First-principles data

LiCa2InO4 (lithium calcium indium oxide) (space group P4/mmm, No. 123) by PBE+rVV10L (remark: doubtful: it includes the strain energy of another functional's geometry) -> ΔEf -2.03 eV per atom
ZrGeSi2O8 (space group P3m1, No. 156) by GGA-PBEsol -> ΔEf -2.54 eV per atom
L12 Pt3Ga by GGA-PBE (remark: doubtful: it includes the strain energy of another functional's geometry) -> ΔEf -0.41 eV per atom; vs experiment: formation enthalpy -165 kJ/mol (powder, direct synthesis calorimetry at 1373 K)
ordered In0.5Ga0.5Te (space group P-6m2, No. 187) by vdW-DF-cx -> ΔEf -0.30 eV per atom
KAlZr2O6 (potassium aluminum zirconium oxide) (space group P4/mmm, No. 123) by GGA-PBEsol -> ΔEf -2.44 eV per atom
Sr2SbNbO6 (space group P4/mmm, No. 123) by GGA-PBEsol -> ΔEf -2.37 eV per atom
ordered Sc0.125Ga0.5Al0.375N (space group Pm, No. 6) by LDA (remark: doubtful: it includes the strain energy of another functional's geometry) -> ΔEf -1.46 eV per atom
LaAsO4 (space group Cmc2_1, No. 36) by GGA-PBE -> ΔEf -2.21 eV per atom; vs experiment: LaAsO4 (P21/c): formation enthalpy -1556.9 kJ/mol, or -2.6894 eV/atom (298 K)
intermetallic MnV (space group P-6m2, No. 187) by GGA-PBE (remark: doubtful: it includes the strain energy of another functional's geometry) -> ΔEf 0.23 eV per atom
LaBi2AlO6 (lanthanum bismuth aluminum oxide) (space group R3, No. 146) by GGA-PBE -> ΔEf -2.11 eV per atom
NiSnSb2 (nickel tin antimonide) (space group R3m, No. 160) by PET-OMat-S (machine-learned potential) -> ΔEf 0.09 eV per atom
K2VO3F (space group Pnma, No. 62) by PBE+U -> ΔEf -2.56 eV per atom
TaVO5 (tantalum vanadium oxide) (space group Cmmm, No. 65) by GGA-PBE -> ΔEf -2.41 eV per atom
Ag3In (space group Cmmm) by GGA-PBE -> ΔEf 0.07 eV per atom
intermetallic LaAu (space group Pm-3m, No. 221) by r²SCAN+rVV10 -> ΔEf -0.84 eV per atom
intermetallic MnFeNiAl (space group F-43m, No. 216) by GGA-PBEsol -> ΔEf -0.27 eV per atom
ordered Cs0.5K0.5MnF4 (space group P4/n, No. 85) by PBE+U -> ΔEf -2.96 eV per atom
Pb2MnV6O18 (space group R3) by PBE+U -> ΔEf -2.18 eV per atom
GaYN2 (gallium yttrium nitride) (space group P3m1, No. 156) by GGA-PBEsol (remark: doubtful: it includes the strain energy of another functional's geometry) -> ΔEf -1.11 eV per atom
GeSi4C (space group Imm2) by GGA-PBE -> ΔEf 0.30 eV per atom
intermetallic LiMg2Zn (space group Fm-3m, No. 225) by vdW-DF-C09 -> ΔEf -0.11 eV per atom
FePtNi3 (space group I4mm) by MS2 (remark: doubtful: it includes the strain energy of another functional's geometry) -> ΔEf -0.02 eV per atom
FePb2TaO6 (iron lead tantalum oxide) (space group Pmna, No. 53) by GGA-PBEsol (remark: not the ground state) -> ΔEf -1.79 eV per atom
Se2SiO6 (space group P21/c) by PW91 (remark: doubtful: it includes the strain energy of another functional's geometry) -> ΔEf -1.33 eV per atom